BiSb3SeTe5 (#8) by PET-MAD-S 1.6+D3(BJ) (machine-learned potential) → Voigt–Reuss–Hill shear modulus 18.57 GPa, Young's modulus (Voigt–Reuss–Hill average) 46.38 GPa, Voigt-Reuss-Hill Poisson ratio ν_VRH 0.249
rock-salt MgS, at 10 GPa by DFT-LDA → theoretical E_gap 2.76 eV
BiSbI6, sheet, +1% uniaxial strain along a shortest lattice vector by GGA-PBE → strain-induced change in total energy 0.172 meV/atom, 2D uniaxial stress σ (positive in tension) 0.097 N/m
lithium carbide (LiC6) (#191), +1.5% biaxial strain in the (0001) plane by GGA-PBEsol → lattice parameter a 4.374 Å, lattice parameter c 3.652 Å, mass density 2.168 g/cm^3, average nearest-neighbor distance 1.581 Å, shortest bond length from Li to its first coordination sphere 2.338 Å, distance from lithium to the furthest atom in its first coordination sphere 2.338 Å; vs expt.: unstrained LiC6 (P6/mmm): a = 4.32, c = 3.7 Å (in situ neutron powder diffraction)
ordered Mg0.375Cd0.25Zn0.375O (#156), -1.5% uniaxial strain along [1-100] by GGA-PBE → V/N 13.3 Å3/atom
ordered Sc0.25Ga0.5Al0.25N (#111), at 8 GPa by GGA-PBEsol → ε_s 10.4
CSi2N4 (#11) by GFN1-xTB (tight binding) → bulk modulus B_0 249 GPa
CdZnS2 (P3m1), +1% biaxial strain in the (0001) plane by GGA-PBEsol → theoretical E_gap 1.33 eV
ZrSi2N4 (#160) by GFN1-xTB (tight binding) (remark: doubtful: it relaxed to a cell whose proportions differ from the given one's by over 8%) → theoretical minimum direct band gap 1.221 eV
zinc-blende AlP (F-43m) by PET-OMAD-S (machine-learned potential) → V/N 20.5 Å3/atom
HfSSe, sheet by HSE03 → theoretical E_gap 1.44 eV
FeTe (F-43m) by GGA-PBEsol (remark: not the ground state) → magnetic moment per atom 1.25 μB/atom
K2Sn2CS (#156), +6.75% shear strain between [1-100] and [0001] by GGA-PBE → average nearest-neighbor distance 2.675 Å, shortest bond length from C to its first coordination sphere 2.282 Å, distance from carbon to the furthest atom in its first coordination sphere 2.284 Å
cobalt nickel silicide (Co3Ni2Si10) (#12), +1% uniaxial strain along [001] by GGA-PBEsol → theoretical E_gap 0.00 eV
manganese selenide (MnSe) (#194) by DFT-LDA → largest local spin magnetic moment μ_spin 4.137 μB
lanthanum iridium copper antimonide (La2IrCuSb4) (#115) by GGA-PBE → density of states N(E) averaged over approximately E_F ± 0.2 eV 0.647 states/eV per atom
SnBrI, sheet by MACE-MPA-0 (machine-learned potential) → lowest zone-center optical phonon frequency (negative if imaginary) 36.51 1/cm
Co2Al3 (R-3m) by LAK → density of states N(E) averaged over approximately E_F ± 0.2 eV 0.526 states/eV per atom, spin polarization P close to the Fermi level -34.70 %, largest local spin magnetic moment μ_spin 1.433 μB
hP12-WB2 (P63/mmc) by GGA-PBEsol → bulk modulus B_0 338 GPa; vs expt.: bulk modulus 349 GPa (powder, ultrasonic)
scandium niobium arsenide (ScNbAs2) (#187), at 5 GPa by GGA-PBEsol → V/N 17.9 Å3/atom
Ni (Fm-3m) by GGA-PBEsol → V/N 10.4 Å3/atom; vs expt.: volume 10.94 Å³/atom (293 K, diffraction)
tetragonal LaC2 (#139), +1.6% uniaxial strain along [001], other dimensions held by MACE-MPA-0 (machine-learned potential) → lowest zone-center optical phonon frequency (negative if imaginary) 255.8 1/cm
W2Mo2SSe7 (P3m1) by DFT-LDA → V/N 19.3 Å3/atom
LaAg (Pm-3m) by vdW-DF-C09 → V/N 25.7 Å3/atom; vs expt.: volume 26.58 Å³/atom (diffraction)
hafnium zirconium sulfide (Hf2ZrS6) (#148), +1% biaxial strain in the (0001) plane by PBE+D3(BJ) → strain-induced change in total energy 2.078 meV/atom, average in-plane stress (σ_xx + σ_yy)/2 (tensile > 0) 1.609 GPa
GeSc4Te7 (P-3m1), -0.8% biaxial strain in the (0001) plane by rev-vdW-DF2 → lattice strain perpendicular to the (0001) planes 0.522 %
ordered Hg0.5Zn0.5S0.875Se0.125 (#156), on the lattice of Cd4Zn4S7Se by GGA-PBE → theoretical minimum direct band gap 0.185 eV
CuInSn intermetallic (#38) by PET-OMat-S (machine-learned potential) (remark: without LO-TO splitting) → highest phonon wavenumber at q = 0 (without LO–TO splitting) 129 1/cm
chernovite-(Y) (YAsO4), +1.6% uniaxial strain along [100], other dimensions held by GGA-PBE → lowest zone-center optical phonon frequency (negative if imaginary) 105.6 1/cm, direction-averaged optical dielectric constant 3.583, n_∞ (orientational average) 1.893
Pb3S2Se (#164), +1.6% biaxial strain in the (0001) plane by DFT-LDA → lattice parameter a 4.251 Å, lattice parameter c 10.06 Å, mass density 8.066 g/cm^3, average nearest-neighbor distance 2.959 Å, shortest bond length from S to its first coordination sphere 2.946 Å, distance from sulfur to the furthest atom in its first coordination sphere 2.948 Å
hafnium vanadium chromium nitride (Hf4VCr2N7) (#12) by GGA-PBEsol (remark: doubtful) → magnetic moment per atom 0.48 μB/atom
Ge8Si7C (#8), -0.8% uniaxial strain along [001] by r2SCAN meta-GGA → density of states N(E) averaged over approximately E_F ± 0.4 eV 0.065 states/eV per atom